Formula  Symmetry  System  experiment  Functional  Remark  ΔE_f [eV atom⁻¹]
CuPdSi4  R-3m, #166  -  -  optB86b-vdW  doubtful: it includes the strain energy of another functional's geometry  0.01
NbW3S5Se3  Cm  sheet, 1 layer  -  PET-OMAD-S (machine-learned potential)  doubtful: it includes the strain energy of another functional's geometry  -0.85
Sc2GaInO6  Cm, #8  -  -  LDA  doubtful: it includes the strain energy of another functional's geometry  -2.84
HfTiN2  P-6m2  -  -  SevenNet-0 (machine-learned potential)  -  -1.72
MgSn3O4  Cm  -  -  PBE+D3  doubtful: it includes the strain energy of another functional's geometry  -1.49
PtS2  P-3m1  -  formation enthalpy = -26.64 kcal/mol, or -0.3851 eV/atom (298 K)  PET-MAD-S 1.6+D3(BJ) (machine-learned potential)  doubtful: it relaxed to a cell whose proportions differ from the given one's by over 8%  -0.55
IrS2  Pa-3  -  IrS2 (Pnma): formation enthalpy = -33 kcal/mol (298 K)  PBE  doubtful: it includes the strain energy of another functional's geometry  -0.27
TiVO4  Cm  -  -  r2SCAN  doubtful: it includes the strain energy of another functional's geometry  -2.97
SnSb2S2Te2  R-3m  -  -  LDA  doubtful: it includes the strain energy of another functional's geometry  -0.19
orthorhombic perovskite MgNaF3  -  -  formation enthalpy = -1716 kJ/mol (298 K)  PBEsol  -  -3.24
Zn4Cd4Se3Te5  Pm, #6  -  -  PBEsol  -  -0.45
RuTaO4  Pmmm, #47  -  -  PBEsol  -  -1.91